Calculations on PbRu₂O₆ (P-31m, trigonal) (using the PbMn₂O₆ cell parameters) with DFT-HSE06 yield a computed band gap of 0.00 eV.
With WC, we obtain for Cs₂MoF₅ (P4/mmm, tetragonal) (remark: not the ground state) a computed band gap of 1.04 eV.
With DD-r²SCANH, we obtain for Mg₂Zn₄Se₄STe (P1, triclinic) a computed band gap of 3.37 eV.
With HSE12, we obtain for PdNiCuAl (I-4m2, tetragonal) a computed band gap of 0.00 eV.
With DFT-PBEsol, we obtain for InGa₅BAs₇ (R3m, rhombohedral) (uniaxial strain ε = -1.5% along [0001]) a computed band gap of 0.00 eV.
Calculations on MgIn2P2 (P63/mmc) with DFT-HSE06 yield a computed band gap of 0.00 eV.
With CAM-B3LYP, we obtain for CaTlSbI₄Br₂ (C2, monoclinic) a computed band gap of 5.24 eV.
Calculations on Ti₂CoAl₂ (I4mm, tetragonal) with DFT-HSE06 yield a computed band gap of 0.00 eV.
Calculations on BaMg₂As₂O₈ (R-3, rhombohedral) (external pressure of 6 GPa) with DD-r²SCANH yield a computed band gap of 7.63 eV.
With DFT-r2SCAN, we obtain for HfTa₂VC₂ (Pm, monoclinic) a computed band gap of 0.00 eV.
With DFT-HSE06, we obtain for In₂GaAlAs₃P (Cm, monoclinic) (under biaxial strain of -2% in the (001) plane) a computed band gap of 1.32 eV.
With LDA (VWN), we obtain for Zr2Al (I4/mcm) a computed band gap of 0.00 eV. Measurements on Zr2Al (phase not stated) find a band gap of 0 eV (metallic, no gap).
With GLLB-SC, we obtain for SnO (Pmn2₁, orthorhombic) (+2.4% shear, axes [100] and [001]) a computed band gap of 2.56 eV. Experimentally, unstrained SnO (P4/nmm) has a band gap of 0.7 eV.
With r²SCAN+D3(BJ)-ATM, we obtain for Na₃InP₂ (Ibam, orthorhombic) a computed band gap of 1.39 eV. In experiments on Na3InP2 (P21/c), the band gap is 1.37 eV (powder, UV-Vis reflectance).
With DFT-HSE06, we obtain for Ba₂OBrI (C2/m, monoclinic) (using the Sr₂OBrI cell parameters) a computed band gap of 4.17 eV.
Calculations on SrTlB₂O₆ (R-3, rhombohedral) with DFT-HSE06 yield a computed band gap of 0.00 eV.
With AM05, we obtain for Li₂Sr₂BrCl₅ (P1, triclinic) (using the Li₂Ca₂BrCl₅ cell parameters) a computed band gap of 5.25 eV.
With r²SCAN+SOC, we obtain for Y₃Zn (P4/mmm, tetragonal) a computed band gap of 0.00 eV.
Calculations on GaSb₂BP₄ (Pm, monoclinic) with SCAN0 yield a computed band gap of 2.25 eV.
With optB88-vdW, we obtain for SrAg₂SnGe (Imm2, orthorhombic) a computed band gap of 0.00 eV.
Calculations on CsScSSe (R3m, rhombohedral) with SCAN yield a computed band gap of 1.85 eV.
Calculations on WNi₄ (R-3m, rhombohedral) (using the WPd₄ cell parameters) with AM05 yield a computed band gap of 0.00 eV.
With DFT-HSE06, we obtain for Sr₂YBiO₆ (C2/m, monoclinic) a computed band gap of 3.71 eV.
With DFT-HSE06, we obtain for MgCd₃Zn₂Se₆ (P3m1, trigonal) a computed band gap of 1.82 eV.
With HSE06+D3(BJ), we obtain for ZrPtS₃Te (P3m1, trigonal) (under biaxial strain of +0.5% in the (0001) plane) a computed band gap of 0.29 eV.
With PBEsol0, we obtain for MgZn₄SSe₄ (R3m, rhombohedral) a computed band gap of 3.18 eV.
Calculations on Ga₂S₂Se (I4₁md, tetragonal) with LC-ωPBE yield a computed band gap of 8.63 eV.
Calculations on Y₆Co₄NiPd (I4/mmm, tetragonal) (under uniaxial strain of +2.4% in the [100] direction, other dimensions fixed) with DFT-HSE06 yield a computed band gap of 0.00 eV.
With DFT-HSE06, we obtain for YIn6GaN8 (P3m1) a computed band gap of 1.12 eV.
With DFT-HSE06, we obtain for CaMg₂H₆ (P4/mmm, tetragonal) a computed band gap of 3.46 eV.
Calculations on NiGa₂S₄ (C2/m, monoclinic) (under uniaxial strain of -4.5% in the [010] direction, other dimensions fixed) with OFR2 yield a computed band gap of 0.35 eV. In the lab, unstrained NiGa2S4 (P-3m1) shows a band gap of 1.6 eV (0 K, indirect absorption edge against temperature).
With PBE0, we obtain for Sr₃SeTe₂ (P-3m1, trigonal) a computed band gap of 3.21 eV.